Calculated properties

Compound & Symmetry & Case & Method & Result & lab value \\
\hline
AuSr$_{2}$Sb & Fm$\bar{3}$m, #225 & - & HSE & calculated lowest direct bandgap 0.98 eV; calculated band gap in the presence of spin-orbit coupling 0.71 eV & - \\
B1 PbSe & - & - & rev-vdW-DF2 & magnetic moment 0.00 μB/atom & - \\
FeNa$_{3}$O$_{3}$ & P2$_{1}$/c, #14 & - & r²SCAN & cell volume per atom 13.4 Å3/atom & volume 13.73 Å³/atom (diffraction) \\
Mn5Si3-type Zr$_{5}$Si$_{3}$ & P6$_{3}$/mcm, #193 & - & r²SCAN & enthalpy of formation -0.87 eV per atom & formation enthalpy -138 kcal/mol, or -0.748 eV/atom (298 K) \\
Nb$_{2}$Zr$_{2}$C$_{3}$ (10$\bar{1}$4) & R$\bar{3}$m, #166 & - & r²SCAN & surface energy 2.42 J/m^2 & - \\
Heusler ScPd2Al & Fm-3m & no spin & r²SCAN & rigidity modulus 43.6 GPa; tensile modulus 119 GPa & - \\
Bi-II & - & - & r2SCAN+rVV10 & enthalpy of formation 0.07 eV per atom & - \\
CuScSe2 & C2/m & - & Slack's formula on r2SCAN+rVV10's elastic constants & phonon thermal conductivity at T = 300 K (Slack model) 5.1 W m⁻¹ K⁻¹ & - \\
CuIn3P2Te2 & P-4m2 & - & r²SCAN & rigidity modulus 27 GPa; tensile modulus 70 GPa & - \\
V$_{2}$HfO$_{6}$ & Pbcn, #60 & - & HSE & cell volume per atom 10.2 Å3/atom & - \\
AgAsO2 & P21 & - & r²SCAN & incompressibility 27 GPa & - \\
tetragonal Fe$_{3}$B & I$\bar{4}$, #82 & - & PBEsol+DMFT at 600 K with a fixed double counting, paramagnetic & calculated paramagnetic-phase band gap from dynamical mean-field theory 0.0 eV; mass renormalisation factor within DMFT 2.49; DMFT electronic specific heat coefficient per formula unit 47.1 mJ/(mol K²); largest instantaneous local magnetic moment along one axis from DMFT 2.13 Bohr magnetons; maximum persistent local moment μ$_{loc}$ (one Cartesian component, paramagnetic DMFT) 1.19 Bohr magnetons & - \\